## TaSi₂C₃ in P3m1
DFT (LDA) results
remark: doubtful: it includes the strain energy of another functional's geometry
formation energy: 0.56 eV per atom

## ZrHf₃CN₃ in Pm, +2.4% [100] uniaxial strain
DFT-PBEsol results
lattice constant a: 5.558 Å
lattice constant b: 3.143 Å
lattice constant c: 5.434 Å
density: 11.90 g/cm³
mean distance to the nearest neighbour: 2.269 Å
shortest distance from C to its first shell of neighbours: 2.260 Å

## PtNi in P2
LDA (VWN) results
net magnetic moment: 0.47 μB per atom
experiment: Ni0.5Pt0.5 (alloy, Fm-3m): saturation moment per atom 0.22 μB (average moment per atom)

## hafnium germanate in P4̄2₁m
DFT-PBEsol results
elastic constant C13: 160.1 GPa
elastic constant C33: 481.3 GPa
elastic constant C44: 115.8 GPa
Poisson's ratio (Hill average): 0.284
longitudinal speed of sound in a polycrystal: 6.919 km/s
transverse speed of sound in a polycrystal: 3.802 km/s

## Ni2O2Se in I41md, at 4.5 GPa
DFT-r2SCAN results
density of states within about 0.2 eV of the Fermi level: 0.614 states/eV per atom
spin polarisation near the Fermi level: 38.67 %
largest spin moment on one atom: 1.010 μB

## ordered Sc₀.₅Ga₀.₅N in C2/m
DFT (LDA) results
volume: 10.2 Å³ per atom

## VAlAs₂I₂ in Amm2, -3% [100] uniaxial strain
DFT (LDA) results
density of states within about 0.4 eV of the Fermi level: 0.595 states/eV per atom
largest spin moment on one atom: 2.328 μB

## rutile titanium dioxide in P4₂/mnm
Buckingham (force field) results
shear modulus (Hill average): 116.5 GPa
Young's modulus (Hill average): 300.3 GPa
energy relative to the C2/m structure: -154.3 meV/atom
experiment: shear modulus 111.5 GPa (rutile, polycrystal, 298 K), Young's modulus 293 GPa (rutile)